Simulation summary

Compound; Space group; System; Functional; Remark; Result; experimental value
monoclinic Ta2WS5Se; Cm, no. 8; nanosheet, 2-layer slab; r²SCAN-L; doubtful; vacuum work function 5.8 eV; -
CdHgMgO3; Cc; -; MS0; -; conduction-band effective mass 0.16 m_e; -
MnP-type platinum silicide; -; cadmium incorporated on the silicon sublattice (CdSi), substitution level 1/16; r²SCAN+rVV10; -; electronic density of states near the Fermi level (within about 0.4 eV) 0.222 states/eV per atom; -
monoclinic Ta2Nb4As3P3; Cm, no. 8; molybdenum incorporated on the niobium sublattice (MoNb) (site 1 of 4), substitution level 1/12; HISS; -; electronic density of states near the Fermi level (within about 0.4 eV) 0.192 states/eV per atom; -
L12 VPd3; -; lanthanum incorporated on the vanadium sublattice (La(V)), substitution level 1/8; r2SCAN; -; "degree of spin polarisation around EF 56.37 %; maximum spin magnetic moment on a single atom 1.808 μ_B"; -
monoclinic ordered Sn0.75Ge0.25C; Cm, no. 8; -; PBEsol; doubtful: it relaxed to a cell whose proportions differ from the given one's by over 8%; "electronic density of states near the Fermi level (within about 0.4 eV) 0.053 states/eV per atom; ΔH_mix relative to GeC (Cmmm) and SnC (Cmmm) 20.88 meV/atom"; -
tetragonal SrAgAl6 intermetallic; P4/mmm, no. 123; -; PBEsol; -; "second-order elastic constant C33 106.5 GPa; second-order elastic constant C44 38.54 GPa; polycrystalline Poisson's ratio ν (Hill average) 0.310; aggregate compressional wave velocity VP 5.361 km/s; transverse acoustic velocity vT in polycrystalline form 2.812 km/s; Debye temperature ΘD from the average sound velocity 342.7 K"; -
2H-WTe2; P63/mmc; sheet, 2 layers; LDA; -; theoretical band-gap energy 1.0 eV; WTe2 (1T' monolayer, Pmn21): band gap = 0.06 eV (monolayer, film, ARPES)